* amorphous InGaZnO4 (cooled at 270 K/ps), O atom (bonded to 3 In and 1 Ga; 3.01 Å from the defect) at an O vacancy holding one H (charge -1; as H on metal; the missing O was bonded to 2 In and 1 Ga; nearest metals Zn at 1.5 Å, In at 1.9 Å, Zn at 2.1 Å, Zn at 2.6 Å and Ga at 3.0 Å): r²SCAN (remark: such values missed their lab check; a learned potential made the glass; metals trap two of the electrons, and in HSE06 such forms are almost never as stable as charge +1; includes a lasting rearrangement of the glass) quadrupole coupling C_Q of ¹⁷O 2.07 MHz, field-gradient asymmetry η 0.78
* N vacancy near the interface of Si3N4 deposited on the polar faces of GaN, 5.5 Å deep in a-Si3N4 on Ga-face GaN (0001), interface 1, 3 Si neighbours: HSE06 (remark: one site in one model; a metastable level; the defect moves or rebonds away from this site; this method missed its lab check) transition level above valence band of GaN (+1/0) 3.09 eV, transition level below conduction band of GaN (+1/0) 0.12 eV, transition level above valence band of amorphous Si3N4 (+1/0) 2.72 eV, transition level below conduction band of amorphous Si3N4 (+1/0) 1.73 eV
* (0001) surface of fluorinated α-Al2O3, 15.3 F atoms/nm², reaction Al* + 3 F* + 3 H(Me2amd)(g) → Al vacancy + Al(Me2amd)3(g) + 3 HF(g) (Me2amd = N,N'-dimethylacetamidinate) at a top Al atom (originally bonded to 3 O and 3 F), cell area 1.37 nm²: rev-vdW-DF2//r²SCAN+rVV10 (remark: r2SCAN+rVV10 missed its lab check on which materials etch) overall reaction energy per atom removed 4.93 eV
* amorphous HfO2 with 6.7×10¹⁴ OH/cm², HfCl4 adsorbed on a full inhibitor layer of bis(dimethylamino)dimethylsilane (bound by SiMe2(NMe2)2 + H* → SiC4H12N* + C2H7N; 1.7 per nm²), less one molecule per cell,, supercell area of 1.19 nm²: transition-state theory on r²SCAN+rVV10 (remark: not checked against measurements; one patch of a glass that a learned potential made; with estimated vibrations) Arrhenius activation energy of molecular desorption (250 °C) 2.18 eV, log10 of the prefactor of molecular desorption in s⁻¹ (250 °C) 18.2, log10 of the rate constant of molecular desorption in s⁻¹ (150 °C) -7.8, log10 of the rate constant of molecular desorption in s⁻¹ (250 °C) -2.8, log10 of the rate constant of molecular desorption in s⁻¹ (350 °C) 0.6
* α-quartz SiO2(0001) with 9.7 geminal silanols per nm², after adsorbing 5.6 HCl per nm², 1.44 nm² cell: r²SCAN+rVV10 mean Bader charge (added H bonded to 1 O) 0.63 e, mean H-O bond length (added H bonded to 1 O) 1.028 Å
* GaSb, N in an interstitial position, optimal growth conditions for doping, N at -1.03 eV on a chemical-potential scale where the pure element is 0: r²SCAN+rVV10 with HSE06 band edges (remark: an unsure finite-size correction; a lower state may be missing; not checked against measurements) formation energy with Fermi level at valence band top (charge -1) 4.00 eV, formation energy with Fermi level at valence band top (charge -3) 6.49 eV, formation energy with Fermi level in mid gap 3.56 eV
* hydrogen-terminated Si(110) surface, neutral Bi atom on Si's site, surface supercell of 1.25 nm²: r²SCAN+rVV10 mean length of the Bi atom's bonds to the host (in the top atomic layer) 2.85 Å, mean length of the Bi atom's bonds to the host (in the second atomic layer) 2.68 Å, mean length of the Bi atom's bonds to the host (in the third atomic layer) 2.65 Å, mean length of the Bi atom's bonds to the host (in the fourth atomic layer) 2.65 Å, mean length of the Bi atom's bonds to the host (in the sixth atomic layer) 2.64 Å, mean length of the Bi atom's bonds to the host (in the top atomic layer, without that site's H) 2.67 Å
* NiSi in No. 62, MnP structure with b < a < c, under uniaxial tensile stress in the [101] direction: r²SCAN Young's modulus (at small strain) 190 GPa
* Nb3Si in I-4, r2SCAN structure: r²SCAN + Boltzmann transport with a constant mean free path (remark: not checked against measurements) transverse orbital magnetoresistance Δρ/ρ (averaged over three axes, with field times mean free path at 100 T nm) 4.1 %, transverse orbital magnetoresistance Δρ/ρ (averaged over three axes, with field times mean free path at 1000 T nm) 85 %, longitudinal orbital magnetoresistance Δρ/ρ (averaged over three axes, with field times mean free path at 100 T nm) 1.6 %, longitudinal orbital magnetoresistance Δρ/ρ (averaged over three axes, with field times mean free path at 1000 T nm) 26 %
* hydroxylated monoclinic ZrO2(-111), with 4.5 bridging OH per nm², tricarbonyl(trimethylenemethane)ruthenium adsorbed on a full inhibitor layer of butanethiol (bound by BuSH + OH* → C4H9S* + H2O; 3.0 per nm²), 1.33 nm² cell: r²SCAN+rVV10 (remark: not checked against measurements; includes a rearrangement of the surface) molecular adsorption energy (negative if bound) -0.83 eV
* Heusler Cu2TiIn in Fm-3m: RPBE lattice constant a 6.328 Å [experimental value: a = 6.228 Å (X-ray diffraction)]
* gas-phase electron-impact dissociative ionization WCl2(OH) + e⁻ → Cl⁺ + WCl(OH) + 2e⁻: CCSD(T)//ωB97X-D3(BJ) (remark: not checked against measurements; a ground state's spin is unsure) thermochemical threshold energy at 0 K 17.09 eV
* otherwise clean GaN(11-20), reaction H2(g) + CH3* → H* + CH4(g) (exchange with a surface group; the molecule's H atom bonds to the surface group's C atom, and the rest of the molecule stays on the surface) at a surface Ga atom, a neighbouring N bears H, 1.14 nm² cell: transition-state theory on HSE06-D3(BJ)//r²SCAN+rVV10 (remark: not checked against measurements) log10 of the rate of crossing the barrier in s⁻¹ (from the gas at 1 Torr, per free site, 700 °C) -2.6, log10 of the rate of crossing the barrier in s⁻¹ (from the gas at 1 Torr, per free site, 900 °C) -1.6, log10 of the rate of crossing the barrier in s⁻¹ (from the gas at 1 Torr, per free site, 1100 °C) -0.9
* orthorhombic (Pca2_1) Hf0.5Zr0.5O2(111) ferroelectric capacitor with N-terminated WN(0001) electrodes at zero bias, monodomain ordered-alloy ferroelectric 6 cation layers thick, NiAs-type WN constrained to its in-plane lattice, abrupt interfaces, polarization with respect to Fm-3m fluorite: r²SCAN+rVV10 (remark: not checked against measurements; an electrode reconstructed) out-of-plane polarization in the film's middle as a share of the bulk's 117 %
* rock-salt phase of MgO, (111) film clamped to the lattice of TiN, space group Fm-3m, pseudocubic axes a ≤ b ≤ c: PBEsol (remark: not checked against measurements; functionals give different space groups) lattice constant a 4.207 Å, lattice constant b 4.207 Å, lattice constant c 4.207 Å, volume per formula unit 18.61 Å³, largest deviation of a cell angle from 90° 0.1 degrees
* C2H4 adsorbate on Ru(0001): r²SCAN+rVV10//rev-vdW-DF2 (remark: the same calculation in rev-vdW-DF2 missed its lab check) adsorption energy (negative if bound) -1.72 eV, formation energy (against CH4(g) and H2(g)) 0.89 eV
* amorphous indium gallium zinc oxide with an atomic ratio of In:Ga:Zn = 3:1:2, In atom (with a share of the trapped electrons; neighbours O at 2.05, 2.10 and 2.23 Å; nearest metal In at 2.82 Å; 4.08 Å from the defect) at an O vacancy holding one H (charge -1; as H on metal; the missing O was bonded to 3 In and 1 Zn; nearest metals Zn at 1.7 Å, In at 2.1 Å, In at 2.4 Å, In at 2.5 Å and In at 3.5 Å): r²SCAN ΔSCF (remark: not checked against measurements; a learned potential made the glass; it may ionize in a larger cell; metals trap two of the electrons, and in HSE06 such forms are almost never as stable as charge +1; without the cell's charged background, about 0.2 eV higher per unit of positive charge) core-level In 3d binding-energy shift (relative to its element's mean in the defect-free film) -0.56 eV
* reaction dmap* → CH3N(CH3)CH2C(CH3)O* + H* on Al/Ni-terminated NiAl(110), dmap: 1-dimethylamino-2-propoxide: harmonic transition-state theory on rev-vdW-DF2 (remark: this method missed its lab check on barriers) log10 of the forward rate constant in s⁻¹ (200 °C) 1.7, log10 of the forward rate constant in s⁻¹ (300 °C) 3.6, log10 of the forward rate constant in s⁻¹ (400 °C) 5.0, log10 of the backward rate constant in s⁻¹ (300 °C, per site at unit coverages) 7.7
* gaseous WMe5⁻, triplet, anion of: pentamethyltungsten: ωB97X-D3(BJ) zero-point energy 4.694 eV
* β-Si3N4(0001) terminated with 6.0 NH2 and 6.0 NH groups per nm², reaction N-Hf(NEtMe)3* + NH3 → N-Hf(NH2)(NEtMe)2* + HNEtMe (co-reactant's ligand exchange; following N-H* + Hf(NEtMe)4 → N-Hf(NEtMe)3* + HNEtMe; the grafted Hf is bonded to one NH and one NH2 of the surface), surface supercell of 1.50 nm²: transition-state theory on rev-vdW-DF2//r²SCAN+rVV10 (remark: r2SCAN+rVV10 missed its lab check on barriers) log10 of the rate constant of crossing the barrier in s⁻¹ (from the adsorbed state, 300 °C) 5.9, log10 of the rate constant of crossing the barrier in s⁻¹ (from the adsorbed state, 400 °C) 7.0
* vacant O site in amorphous In–Ga–Zn oxide (In:Ga:Zn = 10:1:1), 177-atom model no. 2: DD-PBE0 + transition-state theory with r²SCAN prefactors (remark: a learned potential made the glass; not checked against measurements; the highest saddle's energy is only estimated) log10 of the defect's diffusivity in cm²/s (charge +2, at 100 °C) -20.0, log10 of the defect's diffusivity in cm²/s (charge +2, at 200 °C) -16.1, log10 of the defect's diffusivity in cm²/s (charge +2, at 300 °C) -13.6, log10 of the defect's diffusivity in cm²/s (charge +2, at 400 °C) -11.9
* regular Si-Si bond with added 2 H near the interface of SiO2 on Si(001) (model 2), depth in Si = 1.9 Å, relative to interface 1: r²SCAN (remark: one site in one model; one charge is only metastable; the defect moves or rebonds away from this site; the same calculation in HSE06 missed its lab check) transition level above valence band of Si (+2/0) -0.96 eV, transition level above valence band of Si (+1/0) -1.88 eV
* neutral B atom interacting with a neutral Zr atom in vacuum, lowest electronic state found, relative to the separated-atom limit: scalar-relativistic CCSD(T) (remark: not checked against measurements) interaction energy (0.125 Å apart) 9355.8 eV, interaction energy (0.15 Å apart) 6753.2 eV, interaction energy (0.2 Å apart) 3930.6 eV, interaction energy (0.25 Å apart) 2552.3 eV, interaction energy (0.3 Å apart) 1739.2 eV, interaction energy (0.35 Å apart) 1202.3 eV
* gas-phase dissociative electron attachment e⁻ + Zr(NMe2)(OH) → Zr(OH)⁻ + NMe2: ωB97M-V//ωB97X-D3(BJ) (remark: not checked against measurements; a ground state's spin is unsure; spin-contaminated) thermochemical threshold energy at 0 K 3.24 eV